DFT results

With r²SCAN+rVV10, we obtain for stannite-type CuInMn2Se4 in I-42m, No. 121 (-1% uniaxial strain along [110]) a magnetic moment of 0.00 μB per atom.

With r²SCAN, we obtain for AlLaNi in C2/m, No. 12 a ΔHf of -0.54 eV atom⁻¹.

Calculations on orthorhombic I in Cmce with PBEsol+D3 yield a computed energy band gap of 0.78 eV. Experimentally, it has a band gap of 1.3 eV.

Calculations on F5InNb in Imma, No. 74 with r²SCAN yield a volume per atom of 18.4 Å3/atom.

Calculations on HfO10V2W in P4, No. 75 with r²SCANh yield a spectral reflectance at 589 nm of 16.62 %, a refractive index n (λ = 589 nm) of 2.377, an extinction coefficient at 589 nm of 0.000, a refractive index n (λ = 193 nm) of 1.845 and an extinction coefficient at 193 nm of 1.382.

With r²SCAN, we obtain for HgN2V3 in P63/mmc, No. 194 a volumetric mass density of 9.218 g/cm3, a mean distance to the closest neighbouring atom of 2.156 Å, an a-axis lattice constant of 2.924 Å, a lattice constant c of 18.57 Å and an average of the 12 shortest interatomic distances from the Hg site of 2.923 Å.

With PBEsol, we obtain for AgH3K in I4/mmm, No. 139 an elastic stiffness coefficient c44 of 26.21 GPa, a Poisson's ratio (Hill) of 0.185, an isotropic aggregate VP of 3.171 km s⁻¹, a polycrystalline transverse sound velocity of 1.972 km s⁻¹ and a Debye temperature (elastic) of 278.5 K.

With PET-OMat-S (machine-learned potential), we obtain for ScTiNi2 in P4/mmm an elastic stiffness coefficient c44 of 41.36 GPa, a Poisson's ratio (Hill) of 0.346, an isotropic aggregate VP of 5.501 km s⁻¹, a polycrystalline transverse sound velocity of 2.671 km s⁻¹ and a Debye temperature (elastic) of 363.9 K.

Calculations on N3Ti4 in I4/mmm, No. 139 (at 7.5 GPa) with r²SCAN yield a volumetric strain of -2.851 %.

Calculations on Pt4NiCu5 in P4/mmm with r²SCAN yield a DOS near EF (about ±0.2 eV) of 0.878 states/eV per atom, a spin polarization near the Fermi level of -30.01 % and a largest atomic spin magnetic moment of 0.484 μB.

With r²SCAN, we obtain for Bi3SbSeTe5 in R3m, No. 160 a computed energy band gap of 0.60 eV.

With LAK, we obtain for CaIn2Pb in P4/mmm, No. 123 a ΔHf of -0.33 eV atom⁻¹.